{"compound": "zinc-blende cadmium monosulfide", "space_group": "#216", "method": "DFT (PBE)", "remark": "without LO-TO splitting", "top optical phonon [cm-1]": 218, "lab value": "CdS (F-43m): highest zone-centre phonon = 246 cm⁻¹ (film, 4.1 nm, 100 K, in situ resonant Raman)"}
{"compound": "trigonal Pb2SbBr", "space_group": "#156", "system": "(0001) biaxial strain, ε = -0.75%", "method": "PBE0@PBE", "calculated band gap [eV]": 1.2}
{"compound": "monoclinic Zr6GaAl5", "space_group": "#12", "method": "DFT (PBEsol)", "volume [Å³/atom]": 19}
{"compound": "cubic Ti4Co7Ge6", "space_group": "#229", "method": "DFT (PBE)", "density of states within about 0.4 eV of the Fermi level [states/eV per atom]": 0.626}
{"compound": "CuAu-ordered InGaSb2", "system": "[110], [001] shear strain component = +1.8%", "method": "DFT (PBE)", "lowest optical phonon at the zone centre (negative if imaginary) [cm⁻¹]": 43.42}
{"compound": "orthorhombic Co3Fe5", "space_group": "#35", "system": "P = 12 GPa", "method": "DFT (PBEsol)", "net moment [μB/atom]": 2.0}
{"compound": "cubic Cd2C", "space_group": "#225", "method": "LDA+SOC", "density of states within about 0.2 eV of the Fermi level [states/eV per atom]": 0.132}
{"compound": "Al2SeS", "space_group": "P-3m1", "method": "PBE+D3(BJ)", "energy of formation [eV/atom]": -0.8}
{"compound": "In2TeSe", "space_group": "Cm", "method": "r2SCAN+D3(BJ)", "volume [Å³/atom]": 33}
{"compound": "rhombohedral In4P2AsSb", "space_group": "#160", "method": "PBEsol+D3(BJ)", "volume [Å³/atom]": 28}
{"compound": "tetragonal caesium superoxide", "system": "(001) biaxial strain, ε = -1%", "method": "SevenNet-l3i5 (machine-learned potential)", "lowest optical phonon at the zone centre (negative if imaginary) [cm⁻¹]": 105.9}
{"compound": "WMoS4", "system": "ultrathin sheet", "method": "r2SCAN+rVV10", "ionization energy [eV]": 6.1}
{"compound": "4H-SiC", "space_group": "P63mc", "system": "started as P63mc", "method": "WC", "volume [Å³/atom]": 10, "lab value": "SiC (27-layer polytype, R3m): volume = 10.34 Å³/atom (diffraction)"}
{"compound": "cubic silicon(IV) selenide", "space_group": "#205", "method": "DFT-LDA", "density of states within about 0.4 eV of the Fermi level [states/eV per atom]": 0.420}
{"compound": "cubic ScAl3N4", "space_group": "#221", "method": "DFT (r2SCAN)", "remark": "doubtful: it includes the strain energy of another functional's geometry", "energy of formation [eV/atom]": -1.4}
{"compound": "monoclinic NaCrSe2", "space_group": "#12", "system": "P = 3 GPa", "method": "DFT (PBEsol)", "remark": "not the ground state", "net moment [μB/atom]": 0.0, "lab value": "NaCrSe2 (R-3m) at ambient pressure: saturation moment per atom = 0.75 μB (single crystal, in a saturating field, 2 K, SQUID magnetometry)"}